Simulation summary

α-GaN
functional: PBE0@PBE
calculated band gap: 3.9 eV
observed: band gap 3.4 eV (hexagonal)

ordered Sn₀.₁Ge₀.₉ (space group Imm2), at p = 4 GPa
functional: GGA-PBE
remark: doubtful: the gap is so narrow that the bands may be crossed or inverted
calculated band gap: 0.0 eV
observed: Sn0.1Ge0.9 (alloy, Fd-3m): smallest direct gap 0.53 eV (film, 59 nm, 82 K, photovoltage spectroscopy)

ordered In₀.₅Ga₀.₂₅Al₀.₂₅As (space group Pm)
functional: HSE
calculated band gap: 0.7 eV

SnGeSTe (space group Cm)
functional: PBE0@PBE
calculated band gap: 1.3 eV

Cl₆PbTi (space group R3), (0001) biaxial strain, ε∥ = +3%, ε⊥ = 0
functional: rev-vdW-DF2
calculated band gap: 2.1 eV

S₄VW (space group Cm), constrained to the NbWS₄ lattice
functional: optB86b-vdW
calculated band gap: 0.0 eV

WMoTe4 (space group P-6m2)
functional: HSE06@PBE
calculated band gap: 1.1 eV

ordered PbSe₀.₅Te₀.₅ (space group P4/mmm), +1.5% uniaxial deformation along [110]
functional: GGA-PBE
calculated band gap: 0.3 eV
observed: unstrained PbSe0.5Te0.5 (alloy, Fm-3m): band gap 0.3 eV (300 K, optical gap)

ordered InAs₀.₅Sb₀.₅ (space group P3m1)
functional: r²SCANh
remark: doubtful: the k-mesh, or the interpolation on it, may be too coarse
calculated band gap: 0.2 eV
observed: InAs0.5Sb0.5 (alloy, zinc blende, F-43m): band gap 0.11 eV (film, 5 K, magneto-infrared transmission)

GaPb₂Pd₃ (space group R3̄m)
functional: GGA-PBEsol
calculated band gap: 0.0 eV

AsNa₆PS₄Se₄ (space group P1), (001) biaxial strain, ε∥ = +1%, ε⊥ = 0
functional: GGA-PBEsol
calculated band gap: 1.0 eV

LaCuOTe (space group P4/nmm)
functional: PBE0
calculated band gap: 2.9 eV
observed: band gap 2.4 eV (indirect)

ordered Zr₀.₅Hf₀.₅O₂ (space group C2/m)
functional: DFT-LDA
calculated band gap: 4.0 eV

2H-CSi, +0.75% biaxial strain parallel to (0001)
functional: GFN1-xTB (tight binding)
calculated band gap: 2.8 eV
observed: unstrained CSi (2H, P63mc): band gap 3.3 eV (indirect)

Al₂LaO₆Y (space group I4̄2m), -4.5% strain along [001], no Poisson relaxation
functional: HSE
calculated band gap: 5.5 eV

ordered WTaS₀.₅Se₃.₅ (space group P3m1)
functional: GGA-PBE
calculated band gap: 0.0 eV

Ge₃PtS₂Se₂ (space group Imm2)
functional: optB88-vdW
calculated band gap: 0.0 eV

Bi3SbSe6 (space group R3m)
functional: r²SCAN
calculated band gap: 0.3 eV

GeO₂ (space group P6₃22)
functional: HSE06@PBE
calculated band gap: 4.9 eV
observed: GeO2 (amorphous): optical gap 5.63 eV

Ba₂BiO₆Sc (space group P4/mmm)
functional: DFT-LDA
calculated band gap: 0.0 eV

LiVO2 (space group I41/amd), -2.4% uniaxial strain along [110]
functional: GGA-PBE
calculated band gap: 0.0 eV

FeNi₂Pt (space group Pmm2)
functional: r²SCAN
calculated band gap: 0.0 eV

MoSi₆W₂ (space group C222), +4.5% strain along [100], no Poisson relaxation
functional: HSE
calculated band gap: 0.3 eV

BiCsF₄ (space group R3̄m), at p = 1.5 GPa
functional: HSE06@PBE
calculated band gap: 6.1 eV